DFT results

compound	symmetry	case	functional	atomic volume [Å^3/atom]	expt.
orthorhombic Ba2SiO4	Pnma	at 3 GPa	PET-OMAD-S (machine-learned potential)	15.1	Ba2SiO4 (Pnma) at ambient pressure: volume = 15.84 Å³/atom (diffraction)
Sr2HfTiO6	I4/m	-3% biaxial strain in the (001) plane	MACE-MPA-0 (machine-learned potential)	12.6	-
ordered W0.5Mo0.5N	Pmma	-	SevenNet-l3i5 (machine-learned potential)	10.2	-
ScZnInO4	R3m	+1% biaxial strain in the (0001) plane	DFT (PBEsol)	12.7	-